{"formula": "Pd₇Te", "sg": "Fm3̄m, cubic", "xc": "PBEsol", "energy of formation [eV/atom]": -0.14}
{"formula": "Ti2Ga2Al", "sg": "P4/m", "case": "(121) surface", "xc": "r2SCAN", "surface energy [J/m2]": 1.59}
{"formula": "Li₂MnN₂", "sg": "P3̄m1, trigonal", "xc": "HSE06", "calculated band gap [eV]": 2.08}
{"formula": "SmYFe6", "sg": "R3m", "xc": "r2SCAN", "remark": "4f moments left out", "net moment [μB/atom]": 1.67}
{"formula": "RbCuSe4", "sg": "P212121", "xc": "r2SCAN+rVV10", "density [g/cm³]": 4.85, "energy above competing phases [meV/atom]": -5, "cohesive energy [eV/atom]": 3.12}
{"formula": "Ba3SrNb2O9", "sg": "P63/m", "xc": "HSE06", "calculated least direct gap [eV]": 5.19, "calculated band gap with spin-orbit coupling [eV]": 5.17}
{"formula": "Hg₃Cd₈RuTe₁₂", "sg": "P1, triclinic", "xc": "r2SCAN+rVV10", "largest atomic moment [μB]": 1.33, "magnetisation [T]": 0.03, "lead of parallel spins over the best other order [meV per magnetic atom]": 10}
{"formula": "NaCl-type scandium bismuthide", "case": "spin-paired calculation", "xc": "r2SCAN", "energy of formation [eV/atom]": -0.84}
{"formula": "LuCu₄Al₈", "sg": "I4/mmm, tetragonal", "xc": "r2SCAN", "net moment [μB/atom]": 0.00}
{"formula": "Hf₃Co", "sg": "Cmcm, orthorhombic", "xc": "r2SCAN", "energy of formation [eV/atom]": -0.16}
{"formula": "CaGaN(110)", "sg": "P4/nmm, tetragonal", "xc": "r2SCAN", "work function [eV]": 3.35}
{"formula": "Ca2MgSi2O7", "sg": "P-421m", "xc": "r2SCAN", "binding energy of a hydrogen-like donor [meV]": 112.1, "orbital radius of a hydrogen-like donor [Å]": 6.7, "static permittivity that screens a point charge": 10.4}
{"formula": "La₂Rh₂Zn₁₅(101̄1)", "sg": "R3̄m, rhombohedral", "xc": "r2SCAN", "surface energy [J/m2]": 1.10}
{"formula": "K₄UO₅", "sg": "P1̄, triclinic", "xc": "r2SCAN", "swelling on filling with Li [%]": 3.7, "mean voltage on filling with Li [V]": 0.65, "mean binding energy of Li in the voids [eV]": 0.65, "Li atoms taken up per formula unit": 1, "energy above rivals once filled with Li [meV per atom]": 29}
{"formula": "defect chalcopyrite zinc gallium telluride", "sg": "I4̄, tetragonal", "observed": "band gap 1.35 eV (defect chalcopyrite, 298 K), band gap 1.35 eV (defect chalcopyrite, 298 K, structure uncertain)", "xc": "QSGW with the vertex", "band gap by QSGW with the vertex [eV]": 2.00, "least direct gap by QSGW with the vertex [eV]": 2.33}
{"formula": "Sn5Se2I6", "sg": "C2/m", "xc": "r2SCAN+rVV10", "density [g/cm³]": 5.49, "energy above competing phases [meV/atom]": 8, "cohesive energy [eV/atom]": 2.92}
{"formula": "rhombohedral molybdenum disulfide(0001)", "observed": "MoS2 (2H monolayer, P63/mmc): ionisation energy 6.02 eV (monolayer, UPS); MoS2 (P63/mmc): electron affinity 4 eV", "xc": "HSE06, as a correction to r2SCAN+rVV10", "ionisation energy by HSE06 [eV]": 5.42, "electron affinity by HSE06 [eV]": 4.18}
{"formula": "orthorhombic BaCu₂Se₂", "xc": "the study of doping limits (r2SCAN, against HSE06's band edges)", "n-type doping limit below the conduction-band bottom [eV]": 1.279, "p-type doping limit above the valence-band top [eV]": -0.60}
{"formula": "Pd₅B(010)", "sg": "P2₁/c, monoclinic", "xc": "RPBE", "remark": "on (010), next to B and Pd", "barrier to splitting adsorbed O2 in RPBE [eV]": 0.28, "energy of O2's fragments side by side in RPBE [eV]": -2.28}
{"formula": "manganese carbodiimide", "sg": "R3̄m, rhombohedral", "xc": "r2SCAN+rVV10", "bulk modulus [GPa]": 107}
{"formula": "RbZnAuS2", "sg": "Cmme", "xc": "G0W0 with spin-orbit coupling", "calculated band gap [eV]": 2.97}
{"formula": "YNiGa", "sg": "Pnma", "xc": "r2SCAN+rVV10", "density [g/cm³]": 6.83, "energy above competing phases [meV/atom]": -28, "cohesive energy [eV/atom]": 4.76, "states at Fermi level [per eV per atom]": 0.59}
{"formula": "SrPb₂(BO₃)₂", "sg": "P3̄, trigonal", "xc": "HSE06", "calculated least direct gap [eV]": 4.51, "calculated band gap with spin-orbit coupling [eV]": 4.30}
{"formula": "MnFe₄Ga", "sg": "P1̄, triclinic", "xc": "r2SCAN", "energy of formation [eV/atom]": -0.05}
{"formula": "CdBr2", "sg": "P63mc", "xc": "HSE06+D3", "net moment [μB/atom]": 0.00}
{"formula": "CeOs2RhB2", "sg": "Cmmm", "xc": "r2SCAN", "remark": "the magnetic order is undecided", "net moment [μB/atom]": 0.07}
{"formula": "AgCuZnSnTe₄", "sg": "I4̄, tetragonal", "xc": "HSE06", "calculated least direct gap [eV]": 0.75, "calculated band gap with spin-orbit coupling [eV]": 0.50, "energy above competing phases [meV/atom]": 7}
{"formula": "InGa2AlO6", "sg": "C2/c", "xc": "r2SCAN, of the electrons alone, at long wavelengths", "birefringence": 0.047, "refractive index": 1.913}
{"formula": "NdDy₃", "sg": "P6₃/mmc, hexagonal", "xc": "r2SCAN+rVV10", "remark": "4f moments left out", "largest atomic moment [μB]": 0.21, "magnetisation [T]": 0.00, "size of the spin polarisation at Fermi level [%]": 0.00, "lead of parallel spins over the best other order [meV per magnetic atom]": -4}
{"formula": "Ta2Mo2C3", "sg": "R-3m", "xc": "r2SCAN", "net moment [μB/atom]": 0.00}
{"formula": "matteuccite (NaHSO₄·H₂O)", "observed": "formation enthalpy -339.2 kcal/mol for NaHSO4(H2O) (monoclinic)", "xc": "r2SCAN+rVV10", "energy of formation [eV/atom]": -1.48}
{"formula": "Cu₂Al₂Se₃S", "sg": "C2, monoclinic", "case": "gap: own, wavelength: 589, thickness: 500", "xc": "r2SCAN", "calculated height of the onset of absorption above the band gap [eV]": 0.15, "calculated Kane energy of the transition across the least direct gap [eV]": 1.48, "refractive index at 589 nm": 2.53, "birefringence at 589 nm": 0.038}